Task: estimate the DD-PBE0 result for NbOBrI2 in C2/m.
Answer: calculated smallest direct gap 1.546 eV

Task: estimate the HSE12 result for Ga6TeSe2S3 in P3m1.
Answer: calculated smallest direct gap 1.143 eV

Q: What does HSE06 give for ordered Hg0.75Cd0.25S in Amm2 (in the Hg3ZnS4 lattice)?
A: The calculated smallest direct gap is 0.908 eV.

Task: estimate the AM05 result for VCoSi in R-3m.
Answer: calculated smallest direct gap 0.213 eV

Task: estimate the vdW-DF-cx result for Mg2AgAlTe4 in I-42m.
Answer: calculated smallest direct gap 1.803 eV

Q: What does HSE06 give for BaHfAsPO8 in Cm (ε_biax = +2.4% in the (100) plane, all other strains zero)?
A: The calculated smallest direct gap is 6.342 eV, the energy relative to the unstrained cell is 8.919 meV/atom and the mean in-plane stress, positive in tension is 3.973 GPa.

Q: What does HSE06 give for ordered Sc2Si0.5Ge0.5O5 in I-4m2 ([110], [001] shear strain component = +4.5%)?
A: The calculated smallest direct gap is 4.575 eV, the energy relative to the unstrained cell is 7.225 meV/atom and the shear stress is 4.004 GPa.

Q: What does LDA give for Cd3P2O8 in P-1 (in the Cu3P2O8 lattice) (remark: doubtful: a control may not isolate what it is meant to, or may not be quite as described)?
A: The calculated smallest direct gap is 2.748 eV.

Q: What does HSE06 give for Cs2CaPbBr6 in Fm-3m?
A: The calculated smallest direct gap is 4.651 eV and the hole mass (harmonic mean over directions) is 1.216 m_e.

Task: estimate the LDA (VWN) result for GeGaPSe in P3m1.
Answer: calculated smallest direct gap 0.459 eV

Q: What does GW (G₀W₀@r2SCAN) give for ordered Rb0.5Na0.5AgSe in C2/m?
A: The calculated smallest direct gap is 3.740 eV.

Q: What does HSE06 give for ZnIn3AsTe4 in P1?
A: The calculated smallest direct gap is 1.380 eV.

Q: What does optB88-vdW give for PbZn3Se2Te2 in Pmm2?
A: The calculated smallest direct gap is 1.137 eV.

Q: What does LDA give for Ca3SeTe2 in P-3m1?
A: The calculated smallest direct gap is 2.369 eV.

Q: What does HSE06 give for hexagonal MoTe2 ([1-100], [0001] shear strain component = +6.75%)?
A: The calculated smallest direct gap is 1.390 eV.
Experimentally, unstrained MoTe2 (P63/mmc) has a smallest direct gap of 1.03 eV (room-temperature photoluminescence).

Task: estimate the HSE06 result for KVN2 in Fd-3m.
Answer: calculated smallest direct gap 1.336 eV

Task: estimate the PBE0 result for Ga4In3N7 in R3m.
Answer: calculated smallest direct gap 1.942 eV

Task: estimate the RS-DDH result for wurtzite-derived Mg2PN3 (ε_[001] = -0.75%, uniaxial).
Answer: calculated smallest direct gap 6.486 eV and median energy of the optical transitions 11.55 eV

Q: What does HSE06 give for ordered Cs0.5Na0.5BiTi2O6 in Amm2?
A: The calculated smallest direct gap is 4.220 eV.

Q: What does DD-r2SCANH give for Rb2NaCoH6 in P-3m1 ([0001], [1-100] shear strain component = +3.6%)?
A: The calculated smallest direct gap is 6.433 eV and the median energy of the optical transitions is 12.07 eV.

Task: estimate the HSE06 result for body-centered cubic Ag3PO4 (ε_[001] = -1.6%, uniaxial).
Answer: calculated smallest direct gap 1.913 eV, median energy of the optical transitions 10.63 eV, energy relative to the unstrained cell 0.715 meV/atom and uniaxial stress, positive in tension -0.970 GPa

Task: estimate the HSE06 result for MgSc2HfO6 in R-3.
Answer: calculated smallest direct gap 6.571 eV and hole mass (harmonic mean over directions) 2.695 m_e

Task: estimate the HSE06+D3 result for C3S8 in P-1.
Answer: calculated smallest direct gap 2.775 eV and hole mass (harmonic mean over directions) 1.860 m_e

Q: What does HSE06 give for Ca2PtO4 in Cmmm (3 GPa)?
A: The calculated smallest direct gap is 3.482 eV.

Q: What does r2SCAN+D3(BJ) give for InAlCl6 in C2?
A: The calculated smallest direct gap is 4.519 eV.

Task: estimate the r2SCAN0 result for InCuTiCl6 in P312 (ε_biax = +1.5% in the (0001) plane, all other strains zero).
Answer: calculated smallest direct gap 2.498 eV

Q: What does HSE06+D3 give for CO2 in Pbcn?
A: The calculated smallest direct gap is 8.352 eV.

Task: estimate the OFR2 result for ordered ZrRhSb0.25As0.75 in P-43m (-2.25% axial strain along [001] at fixed cross-section).
Answer: calculated smallest direct gap 1.360 eV

Task: estimate the HSE12s result for Ag3VO4 in P-43m.
Answer: calculated smallest direct gap 2.959 eV

Q: What does HSE06 give for Ca2Al2O5 in Immm (on the lattice of Sr2Al2O5)?
A: The calculated smallest direct gap is 3.700 eV.

Task: estimate the HSE06 result for Sr2Si3O8 in C2/m.
Answer: calculated smallest direct gap 5.894 eV and median energy of the optical transitions 14.33 eV

Task: estimate the SCAN0 result for hexagonal CsNiF3 in P63/mmc (spins alternating (0001) planes).
Answer: calculated smallest direct gap 8.339 eV and largest spin moment on one atom 1.809 μB
In the lab, CsNiF3 (P63/mmc) shows an ordered moment of 2.26 μB (for Ni, neutron diffraction).